Computed values

At the PET-OMat-S (machine-learned potential) level, InIr intermetallic [Pm-3m] (remark: doubtful: the cell is unstable against strain in DFT) shows an elastic stiffness coefficient c$_{11}$ of 155.7 GPa, an elastic stiffness coefficient c$_{12}$ of 183.9 GPa and an elastic stiffness coefficient c$_{44}$ of 79.84 GPa. According to DFT-PBEsol, an ultrathin sheet of Bi$_2$Te$_3$ (bismuth telluride) has an E$_f$ of -0.2 eV per atom. At the DFT (LDA) level, zinc-blende CdS [F-43m] shows a ν$_{VRH}$ of 0.375, a longitudinal acoustic velocity (polycrystalline average) of 4.312 km/s, a transverse acoustic velocity v$_T$ in polycrystalline form of 1.926 km/s and an elastic-constant Debye temperature T$_D$ of 225.1 K. Measurements on CdS (P63mc) find a Poisson's ratio of 0.364 (isotropic average of measured elastic constants) and a longitudinal speed of sound of 4.25 km/s (single crystal, low temperature, resonant Brillouin scattering). Measurements on CdS (hexagonal, point group 6mm, P63mc) find a transverse speed of sound of 1800 m/s (single crystal, shear mode). Measurements on CdS (wurtzite, P63mc) find a Debye temperature of 219 K (0 K). According to DFT-PBE, TiGeSi [F222] (+1.5% uniaxial strain along [001]) has an atomic volume of 15 A^3/atom. According to MACE-MPA-0 (machine-learned potential), Co$_5$Pd$_3$ intermetallic [P-6m2] (+1% uniaxial deformation along [0001]) has an atomic volume of 13 A^3/atom. According to PBEsol+D3(BJ), an ultrathin sheet of GeS (strained +1% along both in-plane axes) (remark: doubtful: it relaxed to a cell whose proportions differ from the given one's by over 8%) has a CBM depth below vacuum of 3.4 eV. At the DFT-PBEsol level, Ir2Ni2SiGe3 [Pm] (+3% biaxial strain in the (001) plane, other dimensions held) shows a computed VBM–CBM gap of 0.0 eV. At the PET-OMAD-S (machine-learned potential) level, WNb$_2$SnS$_8$ (tungsten niobium tin sulfide) [C2/m] shows an atomic volume of 20 A^3/atom.